Calculated properties

At the r2SCAN meta-GGA level, β-cristobalite silicon(IV) oxide [I-42d] ((110)-plane biaxial strain: +1.5%) shows a minimum optical phonon frequency ω_min at the Γ point (imaginary modes negative) of 128.4 cm^-1.
At the rVV10 level, trigonal HfMo3S5Te3 [P3m1] shows a net magnetization of 0.03 μ_B/atom.
At the DFT-LDA level, orthorhombic BaF2 [Pnma] shows a computed minimum direct band gap of 6.998 eV. Measurements on BaF2 (Fm-3m) find a smallest direct gap of 11.0 eV (far-UV reflectance).
According to r2SCAN meta-GGA, tetragonal CsF2 [I4/mmm] (shear strain of +5.4% between the [110] and [001] directions) has a minimum optical phonon frequency ω_min at the Γ point (imaginary modes negative) of 118.6 cm^-1.
According to mTASK, monoclinic K6F4BrCl [C2/m] has an electron effective mass m* of 0.71 m0.
At the PET-OMAD-S (machine-learned potential) level, 2H-silver aluminium oxide (uniaxial ε_[0001] = +3%, ε⊥ = 0) shows a ΔE vs. the undeformed cell of 13.34 meV/atom and a σ (uniaxial, tension positive) of 12.43 GPa.
According to r2SCAN meta-GGA, Mg2CdO3 [Immm] has a cell volume per atom of 10.7 Å^3/atom.
According to r2SCAN meta-GGA, Ca5MgTe6 [P31m] has a formation energy of -1.63 eV per atom.
At the r2SCAN meta-GGA level, alpha-silver gallate [R-3m] ((0001)-plane biaxial strain: -3%) shows a computed minimum direct band gap of 2.209 eV. Experiment gives unstrained AgGaO2 (Pna21) a band gap of 2.2 eV (powder).
At the r2SCAN meta-GGA level, orthorhombic yttrium indate (YInO3) [Pnma] (at p = 4.5 GPa) shows a static dielectric constant κ of 33.5. As measured, YInO3 (hexagonal, P63cm) at ambient pressure has a static permittivity of 10 (298 K, impedance analysis).
At the vdW-DF-cx level, LaZr3 [P4/mmm] shows a cell volume per atom of 24.9 Å^3/atom.
At the r²SCAN50 level, rhombohedral GdScO2 [R-3m] (at p = 12 GPa) shows a net magnetization of 1.75 μ_B/atom.
According to DFT (PBEsol), tetragonal Sn2SiGeO8 [I-4m2] has a minimum optical phonon frequency ω_min at the Γ point (imaginary modes negative) of 106.6 cm^-1, an average high-frequency dielectric constant of 4.289, a static refractive index n(0) averaged over directions of 2.071 and an optical birefringence (extraordinary minus ordinary) of 0.055.
According to PET-OMAD-S (machine-learned potential), orthorhombic Ti3Ta3Si4 [Amm2] has a bulk modulus K of 173 GPa.
At the DFT-LDA level, orthorhombic Ca3ZnO4 [Cmmm] shows a formation energy of -2.83 eV per atom.
At the rSCAN level, trigonal NiAuAl2 [P3m1] shows a formation energy of -0.13 eV per atom.
According to HSE06 hybrid DFT, hexagonal Li7Sb [P-6m2] has a computed E_gap of 0.00 eV.
At the SCAN level, tetragonal CuAuMnGeSe4 [I-4] shows a net magnetization of 0.62 μ_B/atom.
At the DFT (PBEsol) level, cubic Y3InN [Pm-3m] (at the lattice parameters of Sc3InN) shows a mean nearest-neighbor separation of 2.391 angstrom and an average Y-site bond length (2 nearest neighbors) of 2.208 angstrom.
At the optB88-vdW+U level, cubic Sr6AlFeO2 [Fm-3m] (uniaxial strain ε = -1.5% along [111]) shows a net magnetization of 0.19 μ_B/atom.
According to HSE06 hybrid DFT, rhombohedral NiPtH6 [R-3] has a minimum optical phonon frequency ω_min at the Γ point (imaginary modes negative) of 187.4 cm^-1.
According to DSH, tetragonal MgAg2SnS4 [P-42m] ((001) plane strained biaxially by -3%, remaining dimensions unchanged) has a computed E_gap of 2.30 eV.
At the HSEsol level, tetragonal ordered MgSe0.4Te0.6 [I-4m2] (uniaxial strain ε = +1.6% along [001]) shows a computed E_gap of 2.86 eV.
At the optB88-vdW level, orthorhombic TaTiSi4 [F222] shows a cell volume per atom of 14.6 Å^3/atom.